Computed values

| compound | space group | case | functional | remark | result | experiment |
|---|---|---|---|---|---|---|
| SrMg4AgZn2 | R-3m | In substituting for Ag, 1 in 4 | DFT (r2SCAN) | - | lattice constant a 4.676 Å; lattice constant c 29.45 Å; mean distance from the doped site to its 8 nearest neighbours 2.927 Å; change in volume per atom 1.189 % | - |
| Ta<sub>2</sub>PdS<sub>6</sub> | C2/m | ruthenium-on-tantalum substitution (Ru<sub>Ta</sub>), 1-in-6 replacement | r²SCAN+D3(BJ) | - | lattice constant a 11.83 Å; lattice constant b 3.220 Å; lattice constant c 9.896 Å; mean distance from the doped site to its 7 nearest neighbours 2.437 Å; change in volume per atom -1.777 % | - |
| SnGe<sub>5</sub>Se<sub>3</sub>Te<sub>3</sub> | Cm | - | DFT (r2SCAN) | - | lattice constant a 14.93 Å; lattice constant b 4.109 Å; lattice constant c 12.15 Å | - |
| HgB4O7 | Pmn21 | - | DFT (r2SCAN) | - | lattice constant a 10.68 Å; lattice constant b 4.390 Å; lattice constant c 4.194 Å | - |
| TaMoS<sub>2</sub>Se<sub>2</sub> | Pmc2<sub>1</sub> | - | r²SCAN+D3(BJ) | - | lattice constant a 3.321 Å; lattice constant b 5.747 Å; lattice constant c 12.68 Å | - |
| edgarite (Nb<sub>3</sub>FeS<sub>6</sub>) | - | - | DFT (r2SCAN) | doubtful: the cell may not be fully relaxed | lattice constant a 5.770 Å; lattice constant c 11.76 Å | a = 5.761, c = 12.201 Å (diffraction) |
| ZnTe | - | molybdenum-on-zinc substitution (Mo<sub>Zn</sub>), 1-in-16 replacement | DFT (r2SCAN) | - | lattice constant a 6.120 Å; mean distance from the doped site to its 4 nearest neighbours 2.649 Å; change in volume per atom 0.311 % | - |
| Na<sub>5</sub>CuO<sub>2</sub>S | P4/mmm | silver-on-copper substitution (Ag<sub>Cu</sub>), 1-in-4 replacement | DFT (r2SCAN) | - | lattice constant a 4.508 Å; lattice constant c 8.226 Å; mean distance from the doped site to its 2 nearest neighbours 1.990 Å; change in volume per atom 1.293 % | - |
| Cu<sub>2</sub>CdSiS<sub>4</sub> | Pmn2<sub>1</sub> | germanium-on-sulfur substitution (Ge<sub>S</sub>) (site 3 of 3), 6.25% Ge doping | hybrid DFT (HSE06) | - | lattice constant a 7.755 Å; lattice constant b 6.463 Å; lattice constant c 6.313 Å; mean distance from the doped site to its 4 nearest neighbours 2.513 Å; change in volume per atom 1.446 % | - |
| Ba3SnCl2 | - | (010) film, about 10 Å thick (on the ordered crystal's own axes) | DFT (PBEsol) | - | lattice constant a 4.764 Å; lattice constant b 13.74 Å; mean distance to the nearest neighbour 3.244 Å; height between the outermost atoms 6.667 Å | - |
| Ta2MnSe4 | P-1 | - | DFT (PBEsol) | - | lattice constant a 3.421 Å; lattice constant b 6.269 Å; lattice constant c 7.107 Å | - |
| Ta3Au2 | I4/mmm | - | DFT (r2SCAN) | - | lattice constant a 3.380 Å; lattice constant c 15.36 Å | - |
| ordered InSe<sub>0.5</sub>S<sub>0.5</sub> | P6<sub>3</sub>mc | tin-on-indium substitution (Sn<sub>In</sub>) (site 1 of 4), 1-in-24 replacement | r²SCAN+D3(BJ) | - | lattice constant a 3.957 Å; lattice constant c 33.21 Å; mean distance from the doped site to its 4 nearest neighbours 2.773 Å; change in volume per atom 0.561 % | - |
| CaAuBi | Cmc21 | - | DFT (r2SCAN) | - | lattice constant a 4.806 Å; lattice constant b 8.324 Å; lattice constant c 7.854 Å | - |
| Hf<sub>4</sub>AlC<sub>2</sub>Sb | P-6m2 | tin-on-antimony substitution (Sn<sub>Sb</sub>), 1-in-4 replacement | DFT (r2SCAN) | - | lattice constant a 3.313 Å; lattice constant c 14.18 Å; mean distance from the doped site to its 12 nearest neighbours 3.163 Å; change in volume per atom -0.058 % | - |
| Au<sub>7</sub>AgIn<sub>2</sub>Sb<sub>2</sub> | I4/mmm | - | DFT (PBEsol) | - | lattice constant a 3.971 Å; lattice constant c 33.04 Å | - |
| Sc<sub>7</sub>Si<sub>2</sub>Te<sub>2</sub> | Imm2 | - | DFT (r2SCAN) | - | lattice constant a 3.996 Å; lattice constant b 13.82 Å; lattice constant c 8.819 Å | - |
| B2 TiRu | - | molybdenum-on-titanium substitution (Mo<sub>Ti</sub>), 1-in-16 replacement | DFT (r2SCAN) | - | lattice constant a 3.067 Å; mean distance from the doped site to its 8 nearest neighbours 2.657 Å; change in volume per atom 0.008 % | - |
| ordered Hf<sub>0.75</sub>Ti<sub>0.25</sub>O<sub>2</sub> | Pm | zirconium-on-hafnium substitution (Zr<sub>Hf</sub>) (site 3 of 3), 1-in-12 replacement | hybrid DFT (HSE06) | - | lattice constant a 5.521 Å; lattice constant b 3.300 Å; lattice constant c 6.396 Å; mean distance from the doped site to its 9 nearest neighbours 2.240 Å; change in volume per atom 0.130 % | - |
| MoN | P3m1 | iridium-on-molybdenum substitution (Ir<sub>Mo</sub>), 1-in-18 replacement | DFT (r2SCAN) | - | lattice constant a 2.863 Å; lattice constant c 2.864 Å; mean distance from the doped site to its 6 nearest neighbours 2.345 Å; change in volume per atom 0.920 % | - |
| Y2InAlN4 | Pm | - | hybrid DFT (HSE06) | - | lattice constant a 5.465 Å; lattice constant b 3.590 Å; lattice constant c 6.250 Å | - |
| TiTaCo<sub>3</sub>Cu | R3m | manganese-on-titanium substitution (Mn<sub>Ti</sub>), 1-in-4 replacement | DFT (PBEsol) | - | lattice constant a 4.721 Å; lattice constant c 11.30 Å; mean distance from the doped site to its 16 nearest neighbours 2.756 Å; change in volume per atom -0.799 % | - |
| Ba2NbO4 | I4/mmm | - | DFT (r2SCAN) | - | lattice constant a 4.107 Å; lattice constant c 13.36 Å; density 6.362 g/cm³; mean distance to the nearest neighbour 2.231 Å; shortest distance between two atoms 2.050 Å | - |
| K2TlSbCl6 | R3 | - | DFT (PBEsol) | - | lattice constant a 7.624 Å; lattice constant c 19.54 Å | - |